Computed values

formula	symmetry	case	measured	theory	volume [Å³/atom]
Ta2RuN3	#189	-	-	r²SCAN	11.1
19H-SiC	-	-	volume = 10.34 Å³/atom (diffraction)	PET-OMAD-S+D3(BJ) (machine-learned potential)	10.2
Sr2TiN2Br2	#139	-	-	SevenNet-l3i5+D3(BJ) (machine-learned potential)	19.6
Ag3Al5	#123	ε_biax = +3% in the (001) plane	-	r²SCAN	17.1
Ni3CuIn2	#187	-	-	AM05	13.7
Zn5S2Se2Te	#160	-	-	LDA	21.9
BaHfSi3O9	#188	ε_biax = -0.8% in the (0001) plane	unstrained BaHfSi3O9 (P-6c2): volume = 14.20 Å³/atom (diffraction)	PET-MAD-S 1.6 (machine-learned potential)	14.1
Ru5Cu2Al7	P4/mmm	+2.4% biaxial strain in the (001) plane	-	r²SCAN	13.6
CuS	#216	-	CuS (P63/mmc): volume = 17.01 Å³/atom (diffraction)	r2SCAN+D3(BJ)	16.9
Er2TcCo3	#194	-	-	GGA-PBE	15.6
CaCu2Si2	#139	8 GPa	CaCu2Si2 (I4/mmm) at ambient pressure: volume = 16.32 Å³/atom (diffraction)	LDA	14.4
AuSn2	#225	-	AuSn2 (Pbca): volume = 23.88 Å³/atom (diffraction)	MACE-MPA-0 (machine-learned potential)	26.2
Fe2PtNi	R-3m	-	-	SevenNet-0 (machine-learned potential)	13.0
3R-MoSSe	#160	+2% uniaxial strain parallel to [11-20]	-	GFN1-xTB (tight binding)	18.9
CdGa2SnO6	#187	-	-	r²SCAN	12.8
HfVN2	#187	-	-	PET-OMAD-S (machine-learned potential)	9.8